## Zr3PtPdNiCd3 (space group P-62m)
r2SCAN results
mass density: 9.653 g/cm³
mean nearest-neighbor separation: 2.725 Å
a-axis length: 7.465 Å
lattice parameter c: 6.924 Å
mean distance d_avg of the 12 nearest atoms from the Cd site: 3.017 Å

## Na2ZnSiTe4 (space group I-4)
PBEsol results
cell volume per atom: 31.7 Å3/atom

## MoPt2 (space group Immm)
HSE06 results
cell volume per atom: 14.9 Å3/atom
measured: volume = 14.77 Å³/atom (diffraction)

## In3AlAs2Sb2 (space group Pmm2)
PBEsol results
remark: without LO-TO splitting
maximum zone-center phonon frequency (no LO-TO splitting): 318 cm-1

## germanium antimonide (space group R3m), lattice parameters set to SiSb values
r²SCAN+rVV10 results
B0: 33 GPa

## VNi (space group P4/mmm)
PET-OMat-S (machine-learned potential) results
remark: without LO-TO splitting
maximum zone-center phonon frequency (no LO-TO splitting): 276 cm-1

## Mg4FeSTe4 (space group I-4)
PET-OMat-S (machine-learned potential) results
E_form: -0.73 eV atom⁻¹

## Nb4MgC2As (space group P-6m2)
PBEsol results
E_form: -0.55 eV atom⁻¹

## ordered Cd0.75Zn0.25Te (space group C2/m)
r2SCAN results
E_form: -0.35 eV atom⁻¹

## cesium hexafluorouranate(V) (space group R-3)
SOGGA results
calculated energy gap: 0.82 eV

## C16H11IO (space group P1)
r²SCAN+D3(BJ) results
cell volume per atom: 10.9 Å3/atom

## gallium selenide (space group I4/mmm)
HSE06 results
remark: doubtful: it includes the strain energy of another functional's geometry
E_form: -0.43 eV atom⁻¹
measured: GaSe (phase not stated): formation enthalpy = -38 kcal/mol (298 K)